Within ensemble Monte Carlo (on r2SCAN's valleys corrected by HSE06), Hg2CdZnSeS3 (space group Cm) (bands: hse06, direction: fastest, kelvin: 300, field: 100, length: 50) is found to have a maximum drift velocity of electrons of 2.04 10⁷ cm/s, a field at which electrons reach 90% of their maximum velocity of 24 kV/cm, a field at the electrons' peak velocity of 31 kV/cm, a fall of the electrons' velocity between the field of its maximum and twice that field of 30 %, a mean velocity of electrons over their first 50 nm at 100 kV/cm of 3.64 10⁷ cm/s and an electron mobility along the field by Monte Carlo of 880 cm²/(V s).

As measured, GaAsO4 (P3121) has a volume of 13.63 Å³/atom (293 K, diffraction). Within DFT-r2SCAN, orthorhombic gallium arsenate (space group Cmmm, #65) is found to have a volume of 9.5 Å³/atom.

Experiment gives Sc2O3 (Ia-3) a refractive index of 1.994 (at 589 nm). Within r2SCAN, of the electrons alone, at long wavelengths, A-type scandium oxide is found to have a birefringence of 0.113 and a refractive index of 2.172.

Within DFT-r2SCAN, cubic La6NiIn2 (space group Fm-3m, #225) is found to have a calculated band gap of 0.00 eV.

CaAlSiO3N (space group Pnma) was studied in DFT-r2SCAN, where its volume equals 9.3 Å³/atom.

Within anisotropic Eliashberg theory in r2SCAN, tetragonal DyMgSn (space group I4/mmm, #139) is found to have a superconducting temperature by anisotropic Eliashberg theory in r2SCAN of 0.0 K.

rhombohedral Ti3O2 (space group R-3c, #167) was studied in DFT-r2SCAN, where its volume equals 11.1 Å³/atom.

RuAl4 (space group Cmmm) was studied in DFT-r2SCAN, where its formation energy equals -0.34 eV/atom.

In the lab, CuGaO2 (R-3m) shows a density of 6.034 g/cm³ (X-ray). Within r2SCAN+U, 2H-CuGaO2 (space group P63/mmc) is found to have a density of 6.28 g/cm³ and an energy above competing phases of -27 meV/atom.

monoclinic LiCu3Ge2O6 (space group C2/m, #12) (temperature: 300) was studied in DFT-r2SCAN, where its lattice thermal conductivity in its best direction at 300 K by the Boltzmann equation in r2SCAN equals 37.55 W/(m K), its mean lattice thermal conductivity with one isotope of each element at 300 K by the Boltzmann equation in r2SCAN equals 22.15 W/(m K), its share of the heat-carrying phonons' scattering that is by four-phonon collisions at 300 K by the Boltzmann equation in r2SCAN equals 13.0 %, its free path beyond which half of the heat is carried at 300 K by the Boltzmann equation in r2SCAN equals 137.6 nm, its lattice thermal conductivity along a at 300 K by the Boltzmann equation in r2SCAN equals 13.69 W/(m K) and its lattice thermal conductivity along b at 300 K by the Boltzmann equation in r2SCAN equals 13.55 W/(m K).

TiVO4 (space group Cm) was studied in r2SCAN+U, where its volume equals 11.3 Å³/atom.

Within a model fitted to full electron-phonon transport (PBEsol, on bands fitted to HSE06's, with spin-orbit coupling), orthorhombic BeSiAs2 (space group Pmc2_1, #26) (carriers: holes) is found to have a best power factor with holes, as a mean over directions, by a model fitted to full matrix elements of 27 μW/(cm K²).